Computed values

formula & symmetry & system & functional & V/N [Å³/atom] & expt. \\
\hline
Na2Ti3Cl8 & R-3m & - & r²SCAN+U+rVV10 & 24 & volume 24.20 Å³/atom (diffraction) \\
HgF2 & I41/amd & - & DFT-PBE & 24 & HgF2 (Fm-3m): volume 14.17 Å³/atom (diffraction) \\
tetragonal TaNi$_{6}$Ga & P4/mmm & - & DFT-r2SCAN & 12 & - \\
ZrTaN3 & Cmcm & - & DFT-r2SCAN & 11 & - \\
tetragonal Gd$_{2}$NiIr$_{3}$Si$_{4}$ & P-4m2 & - & DFT-r2SCAN & 16 & - \\
Sc2OsSi & Fm-3m & - & DFT-PBE & 17 & - \\
tetragonal Zr$_{5}$Si$_{3}$ & I4/mcm & - & DFT-r2SCAN & 19 & Zr5Si3 (P63/mcm): volume 18.71 Å³/atom (diffraction) \\
monoclinic Na$_{2}$CdO$_{2}$ & Cc & - & DFT-r2SCAN & 14 & - \\
monoclinic Fe$_{9}$Ge$_{3}$O$_{16}$ & Pm & - & DFT-r2SCAN & 10 & - \\
LuZrCo2Si6 & Cmcm & no spin & DFT-r2SCAN & 15 & - \\
Sr2CaSnS4 & P2/m & - & r²SCAN+rVV10 & 26 & - \\
SrBiO2I & Cmcm & - & r²SCANh & 23 & volume 22.80 Å³/atom (diffraction) \\